DFT results

| compound | space group | functional | theoretical band gap [eV] | experiment |
|---|---|---|---|---|
| Ge$_{2}$O$_{7}$Sr$_{2}$Zn | P$\bar{4}$2$_{1}$m | HSE06 with spin-orbit coupling | 5.0 | band gap 4.31 eV (powder, 295 K, diffuse reflectance) |
| Nb$_{2}$O$_{6}$Ti | P321 | TASK | 0.0 | - |
| defect chalcopyrite cadmium selenogallate | I$\bar{4}$ | HSE06 | 2.4 | band gap 2.43 eV |
| N$_{2}$Sc$_{3}$Zn | P6$_{3}$/mmc | r2SCAN | 0.0 | - |
| AgCd$_{2}$GaSe$_{4}$ | Cm | HSE06 | 0.7 | AgCd2GaSe4 (phase not stated): band gap 1.7 eV (293 K, approximate value) |
| TiGeO4 | Cmmm | r2SCAN+U+rVV10 | 1.9 | - |
| Ag$_{2}$BeSiTe$_{4}$ | I$\bar{4}$2m | HSE06 | 0.9 | - |
| Nb$_{5}$O$_{17}$Sr$_{5}$ | Pnnm | HSE06 | 0.0 | - |
| As$_{2}$HfNi$_{4}$ | P4$_{2}$/mnm | r2SCAN | 0.0 | - |
| MgCdZn2Te4 | I-42m | DD-RSH-CAM with spin-orbit coupling | 2.4 | - |
| chalcopyrite copper aluminum selenide | I$\bar{4}$2d | HSE06+D3 | 2.5 | band gap 2.7 eV (chalcopyrite, 298 K) |
| CdGe$_{2}$MgP$_{4}$ | I$\bar{4}$ | HSE06 | 2.2 | - |
| Cd$_{2}$MgS$_{3}$ | Cmc2$_{1}$ | TASK | 3.7 | - |
| orthorhombic CaGe$_{2}$O$_{5}$ | - | HSE06 | 4.9 | - |
| CdMg$_{2}$S$_{4}$Zn | Pmn2$_{1}$ | r2SCAN | 3.0 | - |
| potassium nitrite (KNO$_{2}$) | Cm | HSE06 | 4.4 | - |